First-principles data

La5Si3 (C2/m), (001) surface by r²SCAN -> workfunction 2.40 eV
KAu4Sn2 (I-4c2), (310) surface by r²SCAN -> workfunction 3.82 eV
Pd5AlP (P4/mmm), (101) surface by r²SCAN -> workfunction 4.44 eV
(110) Ti3PdZn2 surface (P4mm, No. 99) by r²SCAN -> workfunction 4.33 eV
(0001) zirconium monoboride surface (R-3m, No. 166) by r2SCAN+rVV10 -> workfunction 4.79 eV; vs observed: ZrB (Fm-3m): work function = 4.5 eV
(110) Au7CdAl2 surface (I4/mmm, No. 139) by r²SCAN -> workfunction 4.59 eV
Mo2Co3Si (P63/mmc), (10-10) surface, no spin by GGA-PBEsol -> workfunction 4.71 eV
(101) Gd3Zn11 surface (Immm, No. 71) by r²SCAN -> workfunction 3.94 eV
(10-12) SrYIn surface (P63/mmc, No. 194) by r²SCAN -> workfunction 2.88 eV
Nb2PtTe6 (C2/m), (20-1) surface by r2SCAN+rVV10 -> workfunction 4.78 eV
Ga2SbSe (P4/mmm), (001) surface by r2SCAN+rVV10 -> workfunction 5.54 eV
NiCuBi2 (P-3m1), (02-21) surface, no spin by r²SCAN -> workfunction 4.24 eV
(02-21) Y2ReAl3 surface (R-3m, No. 166) by r2SCAN+rVV10 -> workfunction 3.63 eV
(110) CoHf2N2 surface (I4/mmm, No. 139) by r²SCAN -> workfunction 3.25 eV
(210) Ta8Sn surface (I4/mmm, No. 139) by r²SCAN -> workfunction 4.10 eV
(11-22) WAlSi surface (P3212, No. 153) by LDA -> workfunction 4.78 eV
(11-22) AlB2-type ThAl2 surface by r²SCAN -> workfunction 3.84 eV
(111) Nb3W surface (Fm-3m, No. 225) by r²SCAN -> workfunction 3.83 eV
(100) ordered Hf0.5Ti2.5C2 surface (C2/m, No. 12) by r²SCAN -> workfunction 3.55 eV
Li4Pr3Ge4 (Immm), (110) surface by r²SCAN -> workfunction 2.63 eV
(001) TiAl3-type TaPd3 surface by LDA -> workfunction 4.67 eV
(110) CsCl-type HfPd surface by LDA -> workfunction 4.12 eV
alpha-Zr (P63/mmc), (0001) surface by r2SCAN+rVV10 -> workfunction 4.35 eV; vs observed: Zr (P63/mmc): work function = 4.05 eV (photoelectric measurement)
Sc2Ti3Si4 (P21/c), (11-3) surface by r²SCAN -> workfunction 3.80 eV
Ta6Fe7 (R-3m), (10-14) surface by r²SCAN -> workfunction 4.04 eV
(11-20) Hf5Al3C surface (P63/mcm, No. 193) by r²SCAN -> workfunction 4.51 eV
(0001) V2InN surface (P63/mmc, No. 194) by GGA-PBEsol -> workfunction 4.32 eV
Th2Al2C3 (Pnnm), (210) surface by r²SCAN -> workfunction 3.18 eV
(131) VCr2C2 surface (Cmcm, No. 63) by r²SCAN -> workfunction 4.30 eV
(11-26) V6MnGa surface (R-3m, No. 166) by r²SCAN -> workfunction 3.79 eV
(11-20) Hf3Ru4In surface (R-3m, No. 166) by r²SCAN -> workfunction 4.37 eV
(001) PrRuSi surface (P4/nmm, No. 129) by r²SCAN -> workfunction 2.50 eV